zincblende zinc sulphide, uniaxially strained by -1.5% along [001] by PBEsol => computed smallest valence-to-conduction band gap at the same k-point 2.054 eV [measured: ZnS (sphalerite, F-43m): band gap 3.8 eV (p-type)]
ScInN2 (R3m), at 10 GPa by PBEsol => computed smallest valence-to-conduction band gap at the same k-point 1.545 eV
CsBr (Pm-3m), on the lattice of CsCl by HSE06@PBE => computed smallest valence-to-conduction band gap at the same k-point 5.728 eV [measured: unstrained CsBr (CsCl type, Pm-3m): band gap 7.3 eV (mostly low-temperature values)]
B1 potassium fluoride, (001) in-plane biaxial strain of +1% by PBEsol+D3(BJ) => computed smallest valence-to-conduction band gap at the same k-point 6.257 eV [measured: unstrained KF (rocksalt, Fm-3m): band gap 10.7 eV]
wurtzite zinc(II) oxide (P63mc, hexagonal), (0001) in-plane biaxial strain of +2.4% by HSE06@PBE => computed smallest valence-to-conduction band gap at the same k-point 2.554 eV [measured: unstrained ZnO (hexagonal, P63mc): band gap 3.3 eV]
rhombohedral aluminium carbide (R-3m, rhombohedral), at a pressure of 4 GPa by HSE06 => computed smallest valence-to-conduction band gap at the same k-point 2.938 eV
thallium(I) chloride (TlCl) (Fm-3m, cubic), at the lattice parameters of CsCl by GW (G0W0 from PBE) => computed smallest valence-to-conduction band gap at the same k-point 4.894 eV [measured: unstrained TlCl (Pm-3m): smallest direct gap 3.42 eV]
rhombohedral yttrium oxyfluoride (R-3m, rhombohedral) by HSE06 => computed smallest valence-to-conduction band gap at the same k-point 6.745 eV [measured: band gap 7.2 eV (powder)]
magnesium aluminum oxide spinel (Fd-3m, cubic) by PBE0@PBE => computed smallest valence-to-conduction band gap at the same k-point 7.808 eV
Ga2AlN3 (I-4m2, tetragonal), at the lattice parameters of In2AlN3 by optB86b-vdW => computed smallest valence-to-conduction band gap at the same k-point 0.952 eV [measured: Ga2AlN3 (alloy, P63mc): band gap 4.09 eV (film, photoluminescence peak)]
ordered Mg0.5Cd0.5Se (P3m1, trigonal) by PBE => computed smallest valence-to-conduction band gap at the same k-point 1.308 eV
zinc-blende CdTe (F-43m), -0.5% biaxial strain in the (110) plane by PBEsol => computed smallest valence-to-conduction band gap at the same k-point 0.617 eV [measured: unstrained CdTe (zincblende, F-43m): band gap 1.4 eV]
antifluorite Rb2Se (Fm-3m), -1.2% biaxial strain in the (001) plane by r²SCAN => computed smallest valence-to-conduction band gap at the same k-point 2.540 eV
rocksalt strontium telluride (Fm-3m, cubic) by GLLB-SC => computed smallest valence-to-conduction band gap at the same k-point 4.028 eV [measured: smallest direct gap 3.6 eV (optical spectroscopy)]
rocksalt lithium chloride (Fm-3m, cubic) by GW (G0W0 from LDA) => computed smallest valence-to-conduction band gap at the same k-point 9.062 eV [measured: band gap 9.5 eV (rock-salt, approximate)]
lutetium arsenate (LuAsO4) (I41/amd, tetragonal) by PBEsol => computed smallest valence-to-conduction band gap at the same k-point 3.614 eV
HT-LCO, at a pressure of 15 GPa by PBE0 => computed smallest valence-to-conduction band gap at the same k-point 5.256 eV
GaBAs2 (R3m), +1.5% uniaxial strain along [0001] by PBEsol (remark: doubtful: the gap is so narrow that the bands may be crossed or inverted) => computed smallest valence-to-conduction band gap at the same k-point 0.266 eV
BN (F-43m), -3% uniaxial strain along [110], other dimensions held by GW (G0W0 from PBE) => computed smallest valence-to-conduction band gap at the same k-point 10.60 eV [measured: BN (hexagonal (h-BN), P63/mmc): smallest direct gap 6.45 eV (film, doped, 300 K, photocurrent excitation spectroscopy)]
HgCd2S3 (P3m1, trigonal) by LDA => computed smallest valence-to-conduction band gap at the same k-point 0.261 eV
cubic perovskite CsHgF3 (Pm-3m) by GW (G0W0 from PBE) => computed smallest valence-to-conduction band gap at the same k-point 4.847 eV
ordered Sc0.5Al0.5N (R-3m, rhombohedral) by r²SCAN => computed smallest valence-to-conduction band gap at the same k-point 3.070 eV
B1 strontium selenide by PBE0@PBE => computed smallest valence-to-conduction band gap at the same k-point 4.442 eV [measured: smallest direct gap 4.47 eV (NaCl type, single crystal, 2 K, direct gap at X point)]
Al3AsSb2 (P3m1), -1.5% uniaxial strain along [0001] by PBEsol => computed smallest valence-to-conduction band gap at the same k-point 0.406 eV